r2SCAN run on In3Ga4Sb4As3 in R3m, under biaxial strain of +3.6% in the (0001) plane finished: a = 4.488 angstrom, cell length c = 73.20 angstrom, density = 5.209 g/cm³, average nearest-neighbor distance ⟨dNN⟩ = 2.628 angstrom, shortest In nearest-neighbour distance = 2.640 angstrom, longest In bond length in the first coordination shell = 2.836 angstrom
PBEsol run on Fe4CoAl2 in R-3m finished: a = 3.962 angstrom, cell length c = 17.31 angstrom, density = 7.118 g/cm³, average nearest-neighbor distance ⟨dNN⟩ = 2.391 angstrom, shortest Al nearest-neighbour distance = 2.436 angstrom, longest Al bond length in the first coordination shell = 2.835 angstrom
r2SCAN run on Sr3TiFe2O9 in P4/mmm, uniaxial strain ε = +1.6% along [110] finished: a = 3.891 angstrom, cell length c = 11.53 angstrom, density = 5.391 g/cm³, average nearest-neighbor distance ⟨dNN⟩ = 2.085 angstrom, shortest Ti nearest-neighbour distance = 1.945 angstrom, longest Ti bond length in the first coordination shell = 1.958 angstrom
r2SCAN run on LaYAg3Zn in Cm, under biaxial strain of +2% in the (100) plane finished: a = 10.78 angstrom, unit-cell parameter b = 4.753 angstrom, cell length c = 7.330 angstrom, density = 7.451 g/cm³, average nearest-neighbor distance ⟨dNN⟩ = 2.833 angstrom, shortest Zn nearest-neighbour distance = 2.633 angstrom
r2SCAN run on Zr5TaGe4 in P4/m, under biaxial strain of +1% in the (001) plane finished: a = 7.154 angstrom, cell length c = 3.741 angstrom, density = 8.045 g/cm³, average nearest-neighbor distance ⟨dNN⟩ = 2.709 angstrom, shortest Zr nearest-neighbour distance = 2.744 angstrom, longest Zr bond length in the first coordination shell = 2.903 angstrom
r2SCAN run on TaNb3Mo3Al in R3 finished: a = 7.245 angstrom, cell length c = 8.873 angstrom, density = 9.564 g/cm³, average nearest-neighbor distance ⟨dNN⟩ = 2.629 angstrom
r2SCAN run on Cr2Mn3Al in P4/mmm, under 2.5 GPa finished: a = 2.798 angstrom, cell length c = 8.494 angstrom, density = 7.386 g/cm³, average nearest-neighbor distance ⟨dNN⟩ = 2.388 angstrom, shortest Cr nearest-neighbour distance = 2.341 angstrom, longest Cr bond length in the first coordination shell = 2.443 angstrom
r2SCAN run on WRuCu in I4mm, under biaxial strain of +1% in the (110) plane finished: a = 3.142 angstrom, cell length c = 8.482 angstrom, density = 13.82 g/cm³, average nearest-neighbor distance ⟨dNN⟩ = 2.611 angstrom, shortest W nearest-neighbour distance = 2.604 angstrom, longest W bond length in the first coordination shell = 3.142 angstrom
HSE06 run on NiAg2Mn2O6 in R3, under 6 GPa finished: a = 4.952 angstrom, cell length c = 17.14 angstrom, density = 6.573 g/cm³, average nearest-neighbor distance ⟨dNN⟩ = 2.003 angstrom, shortest O nearest-neighbour distance = 1.878 angstrom, longest O bond length in the first coordination shell = 2.038 angstrom
r2SCAN run on Lu2IrCo in P4/mmm, under 2.5 GPa finished: a = 4.667 angstrom, cell length c = 3.296 angstrom, density = 13.90 g/cm³, average nearest-neighbor distance ⟨dNN⟩ = 2.857 angstrom, shortest Co nearest-neighbour distance = 2.857 angstrom, longest Co bond length in the first coordination shell = 2.857 angstrom
r2SCAN run on Rh5Ge in C2/m finished: a = 4.667 angstrom, unit-cell parameter b = 8.121 angstrom, cell length c = 4.639 angstrom, density = 11.76 g/cm³, average nearest-neighbor distance ⟨dNN⟩ = 2.674 angstrom, ∠(a, c) of the conventional cell = 109.4 deg
r2SCAN run on MgY2Ni4Ge3 in P-4m2 finished: a = 4.038 angstrom, cell length c = 9.896 angstrom, density = 6.739 g/cm³, average nearest-neighbor distance ⟨dNN⟩ = 2.499 angstrom
r2SCAN run on TiNb2 in Cmcm finished: a = 3.342 angstrom, unit-cell parameter b = 13.10 angstrom, cell length c = 4.840 angstrom, density = 7.327 g/cm³, average nearest-neighbor distance ⟨dNN⟩ = 2.712 angstrom, shortest Ti nearest-neighbour distance = 2.756 angstrom
r2SCAN run on CoNiAs in P4/nmm finished: a = 3.571 angstrom, cell length c = 5.727 angstrom, density = 8.757 g/cm³, average nearest-neighbor distance ⟨dNN⟩ = 2.284 angstrom
r2SCAN run on Zr4SnC2Sb in P-6m2 finished: a = 3.418 angstrom, cell length c = 14.30 angstrom, density = 7.226 g/cm³, average nearest-neighbor distance ⟨dNN⟩ = 2.510 angstrom, shortest C nearest-neighbour distance = 2.324 angstrom, longest C bond length in the first coordination shell = 2.329 angstrom
r2SCAN run on MgRhF6 in R-3 finished: a = 4.965 angstrom, cell length c = 13.55 angstrom, density = 4.153 g/cm³, average nearest-neighbor distance ⟨dNN⟩ = 1.926 angstrom
r2SCAN run on Ti4CN3 in Cmmm, uniaxial strain ε = -0.8% along [010] finished: a = 6.038 angstrom, unit-cell parameter b = 8.463 angstrom, cell length c = 3.015 angstrom, density = 5.291 g/cm³, average nearest-neighbor distance ⟨dNN⟩ = 2.111 angstrom, shortest Ti nearest-neighbour distance = 2.097 angstrom
r2SCAN run on B20 CoSi in P213, +2% uniaxial strain along [111] finished: a = 4.397 angstrom, density = 6.801 g/cm³, average nearest-neighbor distance ⟨dNN⟩ = 2.297 angstrom, shortest Si nearest-neighbour distance = 2.289 angstrom, longest Si bond length in the first coordination shell = 2.760 angstrom, average lateral strain = -0.526 % [observed: unstrained CoSi (B20, P213): density = 6.5 g/cm³; unstrained CoSi (cubic B20, P213): a = 4.442 Å (300 K, powder x-ray diffraction)]
r2SCAN run on VPO5 in P42/mbc, uniaxial strain ε = +1% along [001] finished: a = 9.052 angstrom, cell length c = 8.735 angstrom, density = 3.005 g/cm³, average nearest-neighbor distance ⟨dNN⟩ = 1.539 angstrom, shortest V nearest-neighbour distance = 1.561 angstrom, longest V bond length in the first coordination shell = 1.561 angstrom [observed: unstrained VPO5 (P42/mbc): a = 9.055, c = 8.608 Å (powder X-ray diffraction)]
r2SCAN+rVV10 run on HfSn2S5Se in Cm finished: a = 13.70 angstrom, unit-cell parameter b = 3.671 angstrom, cell length c = 8.712 angstrom, density = 5.144 g/cm³, average nearest-neighbor distance ⟨dNN⟩ = 2.564 angstrom, ∠(a, c) of the conventional cell = 105.1 deg
r2SCAN run on YScTi2V2Ir4 in C222, -4.5% biaxial strain in the (001) plane finished: a = 5.653 angstrom, unit-cell parameter b = 9.874 angstrom, cell length c = 6.261 angstrom, density = 10.46 g/cm³, average nearest-neighbor distance ⟨dNN⟩ = 2.567 angstrom, shortest V nearest-neighbour distance = 2.433 angstrom
HSE06 run on Na2LiMoO3F3 in R3 finished: a = 5.340 angstrom, cell length c = 15.15 angstrom, density = 3.380 g/cm³, average nearest-neighbor distance ⟨dNN⟩ = 1.959 angstrom
HSE06+D3 run on C7H5P in Pc, uniaxial strain ε = +0.5% along [010] finished: a = 4.031 angstrom, unit-cell parameter b = 5.798 angstrom, cell length c = 13.96 angstrom, density = 1.229 g/cm³, average nearest-neighbor distance ⟨dNN⟩ = 1.163 angstrom, shortest P nearest-neighbour distance = 1.715 angstrom
r2SCAN run on Fe3Co3Ni in I4mm, under biaxial strain of +1.2% in the (110) plane finished: a = 2.473 angstrom, cell length c = 25.81 angstrom, density = 8.486 g/cm³, average nearest-neighbor distance ⟨dNN⟩ = 2.463 angstrom, shortest Fe nearest-neighbour distance = 2.473 angstrom, longest Fe bond length in the first coordination shell = 2.662 angstrom